Calculated properties

DFT-PBEsol predicts that the (11-20) surface of InScO3 (space group R3c) (10.8 Å film) has a calculated band-gap energy of 2.11 eV.

HSE06@PBE predicts that triclinic CdZnAl3GaO8 (space group P-1) has a calculated band-gap energy of 3.56 eV.

DFT (LDA) predicts that rhombohedral LuAlO3 (lutetium aluminum oxide) (space group R3c) has a calculated band-gap energy of 4.85 eV.

DFT (r2SCAN) predicts that triclinic RhSb2Se8 (space group P-1) has a calculated band-gap energy of 0.00 eV.

HSE06@PBE gives a slab model of the (110) surface of TlI (thallium iodide) (~15 Å thick, outermost Tl replaced by K) a calculated band-gap energy of 2.40 eV.

DFT (r2SCAN) gives CaLiAs (space group P-62m) a calculated band-gap energy of 1.69 eV.

DFT-PBEsol gives a (11-20)-oriented surface of hexagonal GdZnSi (gadolinium zinc silicide) (space group P-6m2) (10.2 Å thick layer) a calculated band-gap energy of 0.00 eV.

GFN1-xTB (tight binding) predicts that monoclinic SnGeSi6C8 (space group Cm) has a calculated band-gap energy of 1.82 eV.

HSE06+D3(BJ)-ATM gives wurtzite AlN a calculated band-gap energy of 5.54 eV. Experimentally, it has a band gap of 6.1 eV (wurtzite, single crystal, 1.7 K, optical reflectance plus estimated exciton binding energy).

DFT-PBE predicts that WSiGe (space group Cmmm) has a calculated band-gap energy of 0.00 eV.

WC predicts that a (010)-oriented surface of orthorhombic PtPd3Ni2Si3 (platinum palladium nickel silicide) (space group Amm2) (21.1 Å thick layer) has a calculated band-gap energy of 0.00 eV.

DFT (r2SCAN) gives a freestanding sheet of monoclinic Pb3SnO4 (lead tin oxide) (space group Pm) (2-layer) a calculated band-gap energy of 1.86 eV.

GW (G0W0 from PBE) gives cubic AlP a calculated band-gap energy of 2.29 eV. In experiments on it, the band gap is 2.5 eV.

hybrid DFT (HSE06) gives a (110)-oriented surface of cubic PbCl2 (lead chloride) (space group Fm-3m) (4.9 Å thick layer) a calculated band-gap energy of 4.63 eV. Experimentally, bulk PbCl2 (orthorhombic, Pnma) has a band gap of 4.88 eV (298 K).

DFT (r2SCAN) predicts that a freestanding sheet of trigonal ScGaS3 (scandium gallium sulfide) (space group P3m1) (layer count 1) has a calculated band-gap energy of 1.47 eV.

HSE06@PBE predicts that tetragonal LuSi2TaO8 (space group I-4m2) has a calculated band-gap energy of 5.46 eV.

DFT-PBE gives the (001) surface of Sr (space group Fm-3m) (9.0 Å film) a calculated band-gap energy of 0.00 eV. Measurements on bulk Sr (fcc, Fm-3m) find a band gap of 0 eV (a metal, no gap).

PBEsol+D3 gives a sheet of In2SeS (space group P-3m1) (1 layer) a calculated band-gap energy of 1.63 eV.

DFT-PBEsol predicts that trigonal intermetallic Pd2AgSn2 (space group P3m1) has a calculated band-gap energy of 0.00 eV.

hybrid DFT (HSE06) gives a (100)-oriented surface of orthorhombic HfTiO4 (hafnium titanium oxide) (space group Pmma) (7.8 Å thick layer) a calculated band-gap energy of 3.94 eV. Measurements on HfTiO4 (orthorhombic, Pbcn) find an optical gap of 3.42 eV (film, annealed, indirect allowed transition, XPS Hf:Ti 0.38:0.62, optical absorption).

DFT-PBEsol gives a (001)-oriented surface of B19 WIr (4.9 Å thick layer) a calculated band-gap energy of 0.00 eV.

B3LYP predicts that orthorhombic Sn2SiGeO8 (space group Immm) has a calculated band-gap energy of 3.93 eV.

PBE+D3(BJ) gives a freestanding sheet of monoclinic Ga4TeSe2S (space group P2/m) (layer count 1) a calculated band-gap energy of 1.48 eV.

DFT (r2SCAN) predicts that rhombohedral Cs2LiCoF6 (cesium lithium cobalt fluoride) (space group R-3m) has a calculated band-gap energy of 0.00 eV.

HSEsol gives a (111)-oriented surface of diamond cubic Si (space group Fd-3m) (slab thickness 12.6 Å, H-passivated) a calculated band-gap energy of 1.53 eV. Experiment gives bulk Si (diamond structure, Fd-3m) a band gap of 1.12 eV.

HSE06@PBE predicts that Cs4Br3Cl (space group Im-3m) has a calculated band-gap energy of 5.87 eV.

BLYP gives monoclinic Sc3InAlGaN6 (space group Cm) a calculated band-gap energy of 1.38 eV.

hybrid DFT (HSE06) gives the (11-20) surface of Pb4SnTe5 (space group R-3m) (4.5 Å film) a calculated band-gap energy of 1.55 eV. In the lab, Pb0.8Sn0.2Te (alloy, Fm-3m) shows a band gap of 0.21 eV (300 K, p-type, near-surface region, from extrapolation of capacitance curve, electrolyte capacitance-voltage).

DFT-PBEsol gives a (11-20)-oriented surface of wurtzite CdTe (space group P63mc) (9.2 Å thick layer) a calculated band-gap energy of 1.67 eV. As measured, CdTe (hexagonal, P63mc) has an optical gap of 1.41 eV (SILAR-grown polycrystalline film, 272 nm thick, grain size about 22 nm).

PW91 gives a (11-20)-oriented surface of rhombohedral GaAlO3 (gallium aluminum oxide) (space group R-3) (7.3 Å thick layer) a calculated band-gap energy of 2.29 eV. In experiments on GaAlO3 (alloy, R-3c), the band gap is 6.45 eV (film, XPS energy-loss onset).

DFT (r2SCAN) predicts that B1 YbTe (remark: doubtful) has a calculated band-gap energy of 0.00 eV. In experiments on YbTe (Fm-3m), the optical gap is 1.8 eV (optical absorption).

HSE06@PBE gives a (110)-oriented surface of cubic CdSe (space group F-43m) (8.8 Å thick layer) a calculated band-gap energy of 2.11 eV. Experimentally, bulk CdSe (zincblende, F-43m) has a band gap of 1.7 eV (300 K).